Calculated properties

r²SCAN run on Ir2FeGa (space group P4/mmm) finished: maximum local moment m_max = 3.39 μB, magnetization = 0.94 T, modulus of the electron spin polarization P(E_F) = 44 %, energy of the lowest non-ferromagnetic order relative to the ferromagnetic state = 47 meV per magnetic atom
r²SCAN run on gadolinium gallium germanide (Gd₂Ga₃Ge) (space group P6̄m2) finished: maximum local moment m_max = 7.16 μB, magnetization = 0.00 T, modulus of the electron spin polarization P(E_F) = 0.0 %, energy of the lowest non-ferromagnetic order relative to the ferromagnetic state = -14 meV per magnetic atom
r²SCAN run on lithium chromium nitride (Li₉Cr₃N₈) (space group Pmm2) finished: maximum local moment m_max = 1.64 μB, magnetization = 0.00 T, energy of the lowest non-ferromagnetic order relative to the ferromagnetic state = -20 meV per magnetic atom
r²SCAN run on WBO3 (space group R-3c) finished: maximum local moment m_max = 1.48 μB, magnetization = 0.00 T, energy of the lowest non-ferromagnetic order relative to the ferromagnetic state = -49 meV per magnetic atom
r²SCAN run on NaNd2OsO6 (space group P21/c) (remark: 4f moments left out) finished: maximum local moment m_max = 1.37 μB, magnetization = 0.00 T, energy of the lowest non-ferromagnetic order relative to the ferromagnetic state = -13 meV per magnetic atom [experiment: ordered moment 1.6 μB (double perovskite, for Nd, neutron powder diffraction)]
GGA-PBE run on cesium iron oxide (CsFeO₂) (space group Cmce) finished: maximum local moment m_max = 3.09 μB, magnetization = 0.00 T, energy of the lowest non-ferromagnetic order relative to the ferromagnetic state = -598 meV per magnetic atom [experiment: CsFeO2 (Pbca): ordered moment 3.9 μB (for Fe, neutron powder diffraction)]
r²SCAN+U+rVV10 run on potassium chromium fluoride (K₂CrF₅) (space group P4/mmm) finished: maximum local moment m_max = 2.37 μB, magnetization = 0.00 T, energy of the lowest non-ferromagnetic order relative to the ferromagnetic state = -15 meV per magnetic atom
r²SCAN run on Ba2NiUO6 (space group Fm-3m) (remark: the magnetic order is undecided) finished: maximum local moment m_max = 1.62 μB, magnetization = 0.00 T, energy of the lowest non-ferromagnetic order relative to the ferromagnetic state = 0.0 meV per magnetic atom
HSE run on CsCo2O4 (space group I-4) finished: maximum local moment m_max = 3.03 μB, magnetization = 0.09 T, energy of the lowest non-ferromagnetic order relative to the ferromagnetic state = -435 meV per magnetic atom
r²SCAN+rVV10 run on BrNi₂O₄Sr (space group P2₁/m) (remark: the magnetic order is undecided) finished: maximum local moment m_max = 0.81 μB, magnetization = 0.09 T, energy of the lowest non-ferromagnetic order relative to the ferromagnetic state = 0.0 meV per magnetic atom
r²SCAN run on chromium manganese aluminum germanide (CrMn₅AlGe) (space group R3m) finished: maximum local moment m_max = 3.73 μB, magnetization = 0.74 T, modulus of the electron spin polarization P(E_F) = 7 %
r²SCAN run on NaLaTc2O6 (space group Pmc21) finished: maximum local moment m_max = 1.39 μB, magnetization = 0.00 T, energy of the lowest non-ferromagnetic order relative to the ferromagnetic state = -300 meV per magnetic atom
HSE run on CsFeOSe (space group Ima2) finished: maximum local moment m_max = 3.55 μB, magnetization = 0.00 T, energy of the lowest non-ferromagnetic order relative to the ferromagnetic state = -363 meV per magnetic atom
r²SCAN+U run on manganese molybdenum oxide (Mn₂MoO₅) (space group C2/m) finished: maximum local moment m_max = 4.08 μB, magnetization = 0.00 T, energy of the lowest non-ferromagnetic order relative to the ferromagnetic state = -33 meV per magnetic atom
r²SCAN+U run on manganese scandium osmium oxide (Mn₂ScOsO₆) (space group R3) finished: maximum local moment m_max = 4.08 μB, magnetization = 0.72 T, energy of the lowest non-ferromagnetic order relative to the ferromagnetic state = 42 meV per magnetic atom
r²SCAN+U run on CsO₈S₂V (space group P3̄) (remark: the magnetic order is undecided) finished: maximum local moment m_max = 1.58 μB, magnetization = 0.13 T, energy of the lowest non-ferromagnetic order relative to the ferromagnetic state = 0.0 meV per magnetic atom